Computed values

| Compound | Symmetry | Case | Theory | Remark | Result | measured |
|---|---|---|---|---|---|---|
| intermetallic Ca₂MgNi₄In₃ | P4̄m2 | - | r²SCAN | - | density of states within about 0.2 eV of the Fermi level 0.582 states/eV per atom | - |
| intermetallic CoNi₃Cu₄ | I4/mmm | at 15 GPa | PBEsol | - | lattice constant a 3.415 Å; lattice constant c 13.93 Å; density 10.00 g/cm³; mean distance to the nearest neighbour 2.415 Å; mean distance from the Co site to its 12 nearest neighbours 2.435 Å | - |
| hafnium telluride (Hf₅Te₄) | I4/m | sheared by +3% between the [001] and [100] axes | LDA (VWN) | - | density of states within about 0.2 eV of the Fermi level 0.561 states/eV per atom | - |
| C2H3N | P21/c | - | HSE06+D3(BJ) | - | volume 10 Å³/atom | volume = 9.72 Å³/atom (293 K, diffraction) |
| intermetallic Cr₃Sn | Pm3̄n | - | PET-OMat-S (machine-learned potential) | - | lowest optical phonon at the zone centre (negative if imaginary) 92.02 cm⁻¹ | - |
| Fe2Ru9Cu | P4/mmm | -1.5% biaxial strain in the (001) plane | PBEsol | - | lattice constant a 3.649 Å; lattice constant c 11.31 Å; density 11.96 g/cm³; mean distance to the nearest neighbour 2.566 Å; shortest distance from Ru to its first shell of neighbours 2.552 Å; longest distance from Ru to its first shell of neighbours 2.669 Å | - |
| molybdenum boride (Mo₃B₄) | Immm | - | HISS+SOC | - | density of states within about 0.2 eV of the Fermi level 0.336 states/eV per atom | - |
| intermetallic RuCo₃Ni₃ | R3m | - | r²SCAN | doubtful: the average over energy may be far from the value at the Fermi level itself, and can even change the other way | density of states within about 0.2 eV of the Fermi level 1.123 states/eV per atom | - |
| Cs₂PtF₆ (cesium hexafluoroplatinate(IV)) | P3̄m1 | sheared by +2.25% between the [11̄00] and [112̄0] axes | B3LYP | - | theoretical smallest direct gap 5.058 eV | - |
| Nb₅TiC₃N₃ | P3m1 | - | PET-OMat-S (machine-learned potential) | - | volume 11 Å³/atom | - |
| Zn2PtO4 | Cmmm | - | PBEsol | - | density 8.098 g/cm³; mean distance to the nearest neighbour 2.055 Å; lattice constant a 6.009 Å; lattice constant b 8.672 Å; lattice constant c 3.068 Å; mean distance from the Zn site to its 6 nearest neighbours 2.161 Å | - |
| Cd₃BeS₂Te₂ | Pm | - | PBEsol | - | theoretical band gap 0.4 eV | - |